formula & space group & system & lab value & method & remark & result \\
\hline
ordered Ni$_2$Sn$_{0.5}$Si$_{0.5}$O$_4$ & No. 216 & - & - & r2SCAN & - & largest spin moment on one atom 1.670 μB \\
Fr$_2$MoAgBr$_6$ & No. 225 & - & - & WC & - & largest spin moment on one atom 2.177 μB \\
TiCu$_7$ & No. 225 & on the lattice of TiIr7 & - & HSE06 & doubtful & largest spin moment on one atom 1.541 μB \\
Cs$_2$BaMnBr$_6$ & No. 164 & on the lattice of Cs2SrMnBr6 & - & LDA & - & largest spin moment on one atom 4.591 μB \\
NiCN$_2$ & No. 166 & -4.5% biaxial strain in the (0001) plane, other dimensions held & - & LDA & - & largest spin moment on one atom 0.974 μB \\
Gd$_2$O$_2$S & No. 164 & on the lattice of Er2O2S & unstrained Gd2O2S (P-3m1): ordered moment = 6.78 μB (powder, for Gd, 1.8 K, magnetisation plateau above 12 T) & r2SCAN & - & largest spin moment on one atom 6.834 μB \\
Cu$_3$UO$_4$ & No. 139 & - & - & PBEsol & - & largest spin moment on one atom 0.896 μB \\
M'-GdTaO$_4$ & - & +1% biaxial strain in the (001) plane & - & r2SCAN & - & largest spin moment on one atom 6.929 μB; energy relative to the unstrained cell 2.070 meV/atom; mean in-plane stress, positive in tension 2.575 GPa \\
Cu$_2$NiSiO$_4$ & No. 10 & +0.8% uniaxial strain along [001] & - & r2SCAN & - & largest spin moment on one atom 1.635 μB; energy relative to the unstrained cell 0.579 meV/atom; uniaxial stress, positive in tension 2.337 GPa \\
Fe$_2$CuAl$_3$ & No. 123 & - & - & HSE06 & doubtful: a missing or small moment may come from starting with too little spin, or none & largest spin moment on one atom 0.002 μB \\
Fe3S4 & Fd-3m & - & - & HSE12 & doubtful & largest spin moment on one atom 3.410 μB \\
Na₃MnH₆ & No. 148 & biaxially strained by -1.2% in the (112̄0) plane & - & PBEsol+SOC & - & largest spin moment on one atom 2.091 μB; largest orbital moment on one atom, in size 0.042 μB \\
Ba2LaRuO6 & R-3 & - & Ba2LaRuO6 (P-1): ordered moment = 1.96 μB (powder, for Ru, neutron diffraction) & B1WC & not the ground state & largest spin moment on one atom 2.102 μB \\
LaMnAsO6 & P312 & on the lattice of LaMnSbO6 & - & HSE06 & - & largest spin moment on one atom 2.844 μB \\
zircon DyVO$_4$ & - & - & ordered moment = 9 μB (for Dy, 1.85 K) & HSE06 & - & largest spin moment on one atom 4.940 μB \\
NiYScSiO$_6$ & No. 146 & - & - & PBEsol+U & - & largest spin moment on one atom 1.730 μB \\
CaCoOS & Cmc21 & +4.5% shear strain between [010] and [100] & unstrained CaCoOS (P63mc): ordered moment = 2.72 μB (for Co, 8 K, neutron powder diffraction) & SCAN+rVV10 & - & largest spin moment on one atom 2.389 μB \\
ordered NbMoSe$_{2.5}$Te$_{1.5}$ & No. 156 & - & - & N12-SX & - & largest spin moment on one atom 0.323 μB \\
rhombohedral BiFeO3 & R3c & -3% biaxial strain in the (0001) plane, other dimensions held & unstrained BiFeO3 (perovskite, R3c): ordered moment = 3.7 μB (for Fe, neutron diffraction) & LDA+U & - & largest spin moment on one atom 4.080 μB \\
VO$_2$ & No. 186 & - & - & HSE06+D3(BJ) & - & largest spin moment on one atom 0.863 μB \\
CaReF$_6$ & No. 148 & -2% biaxial strain in the (11-20) plane & - & PBEsol & - & largest spin moment on one atom 1.701 μB; energy relative to the unstrained cell 1.363 meV/atom; mean in-plane stress, positive in tension -0.603 GPa \\
Ca2RuPtO6 & C2/m & - & - & HSE06 & - & largest spin moment on one atom 1.590 μB \\
PbMnF6 & R-3m & - & - & HSE06 & - & largest spin moment on one atom 2.653 μB \\
SrMn$_2$P$_2$ & No. 164 & - & - & HSE06 & doubtful: it relaxed to a cell whose proportions differ from the given one's by over 8% & largest spin moment on one atom 4.538 μB \\
VTe2 & P-6m2 & - & - & TASK & - & largest spin moment on one atom 1.576 μB \\
SrVF$_6$ & No. 166 & on the lattice of BaVF6 & - & r2SCAN-L & - & largest spin moment on one atom 0.945 μB \\
KFe$_2$IO$_6$ & No. 146 & - & - & PBEsol & - & largest spin moment on one atom 3.505 μB \\
NiNb2O6 & C2/m & - & - & MVS & - & largest spin moment on one atom 1.727 μB \\
TiCrSi3C5 & P3m1 & - & - & r2SCAN & - & largest spin moment on one atom 1.936 μB \\
rhombohedral perovskite lanthanum chromium oxide & - & - & LaCrO3 (Pnma): ordered moment = 2.8 μB (powder, for Cr, neutron diffraction) & mBEEF & not the ground state & largest spin moment on one atom 2.829 μB \\
Li$_2$CrOF$_5$ & No. 8 & - & - & vdW-DF2 & - & largest spin moment on one atom 1.043 μB \\
AgCr2BiCl8 & I422 & - & - & HSE06 & not the ground state; doubtful: two programs disagree under PBEsol & largest spin moment on one atom 3.604 μB \\